Calculated properties

* rock-salt magnesium telluride, (110)-oriented surface, 4.2 Å thin film: PBE0@PBE calculated Eg 2.95 eV; vs measured: bulk MgTe (F-43m): band gap 3.67 eV (2 K)